DFT results

r2SCAN gives tetragonal triuranium silicide a max. atomic moment of 0.55 μ_B, a magnetisation μ<sub>0M</sub> of 0.24 T, an absolute spin polarisation at the Fermi level of 32 % and a magnetic energy difference ΔE = E<sub>other</sub> − E<sub>FM</sub> (lowest-energy other order) of 6 meV per magnetic atom. r²SCAN+rVV10, against HSE06's band edges gives N on O's site in PbTiO3 in R-3 a donor level below the CBM of 2.50 eV, an acceptor CTL w.r.t. VBM of 0.55 eV, a deepest defect level measured from the nearest band edge of 0.55 eV, an E<sub>peak</sub> of the acceptor emission of 1.64 eV and a classical barrier for nonradiative carrier capture of 0.76 eV. RPBE gives the (001) Cr<sub>11</sub>Se<sub>18</sub> surface in P2/m (slab: large) a ΔE_H (RPBE) of -0.19 eV, an adsorption energy of OH calculated with the RPBE functional of 0.94 eV and a difference in adsorption energy (H minus OH) calculated with the RPBE functional of -1.13 eV. r2SCAN gives Tl4RhNb3O14 in R-3m a volume per atom of 13.1 Å3/atom. r²SCAN+rVV10 predicts that the (111) surface of BaNd2PdO5 in P4/mbm (remark: may be polar) has an E<sub>surf</sub> of 1.70 J/m². r2SCAN predicts that Zr<sub>5</sub>In<sub>4</sub> in P4/mmm (remark: the magnetic order is undecided) has a max. atomic moment of 0.60 μ_B, a magnetisation μ<sub>0M</sub> of 0.07 T and an absolute spin polarisation at the Fermi level of 1 %. HSE06 predicts that BaWS<sub>4</sub> in Pnna has a calculated electronic band gap of 2.33 eV. vdW-DF-cx predicts that Bi2Se2S in Pnma has a formation energy per atom of -0.38 eV atom⁻¹. r2SCAN gives the (11-1) Pr<sub>2</sub>TiN<sub>3</sub> surface in C2/c an E<sub>surf</sub> of 1.34 J/m². r2SCAN gives AgCa$_2$N in Cmcm, No. 63 a total magnetic moment per atom of 0.00 μB per atom. r2SCAN gives the (023) SrBiCuS<sub>3</sub> surface in Cmcm an E<sub>surf</sub> of 0.45 J/m². learned potential, on a structure that it relaxed and DFT didn't predicts that the (11-21) TiCoGa surface in P-62m has a CO adsorption energy E<sub>ads</sub> by machine-learned force field (MLFF-optimised geometry, not re-optimised with DFT) of -1.84 eV. RPBE gives the (111) β1-trinickel silicide surface a ΔE_H (RPBE) of -0.77 eV, an adsorption energy of OH calculated with the RPBE functional of 0.08 eV and a difference in adsorption energy (H minus OH) calculated with the RPBE functional of -0.84 eV. r2SCAN gives the (100) Hf<sub>3</sub>SnO<sub>7</sub> surface in P2<sub>1</sub>/c an ionisation energy of 5.83 eV. r2SCAN predicts that Pt<sub>9</sub>Au<sub>6</sub>B<sub>2</sub> in P31m has a formation energy per atom of -0.10 eV atom⁻¹. HSE06 predicts that Na<sub>12</sub>Nb<sub>4</sub>O<sub>15</sub>(O<sub>2</sub>) in P1 has a volume per atom of 12.2 Å3/atom. When Al2Se3 (Cc) is measured, the formation enthalpy is -566.8 kJ/mol, or -1.175 eV/atom (powder, 298 K, tabulated standard enthalpy of formation). HSE06 gives Al<sub>2</sub>Se<sub>3</sub> (aluminum selenide) in Cc a formation energy per atom of -0.99 eV atom⁻¹. HSE06+D3 predicts that Cd2NF in I-42d has a total magnetic moment per atom of 0.00 μB per atom. r2SCAN predicts that CaAl<sub>2</sub>C<sub>2</sub> in P-3m1 has a shear modulus of 117 GPa and a Young's modulus E of 271 GPa. derived from HSE06, and from the study of self-trapping (r²SCAN, with the carrier's self-interaction removed) gives Rb2ZnI4 in P21/m a calculated band gap minus the self-trapped hole level depth of 2.33 eV. r2SCAN gives the (010) Cs<sub>3</sub>WAsSe<sub>3</sub> surface in Pnma an E<sub>surf</sub> of 0.19 J/m². r2SCAN gives the (102) Fe<sub>2</sub>CoB<sub>3</sub> surface in P-1 an E<sub>surf</sub> of 2.13 J/m². r2SCAN predicts that K<sub>2</sub>CuVS<sub>4</sub> in Fddd has a shear modulus of 9 GPa and a Young's modulus E of 25 GPa. r2SCAN gives the (0001) Os<sub>4</sub>GeSi<sub>3</sub> surface in R-3m a vacuum work function of 4.66 eV.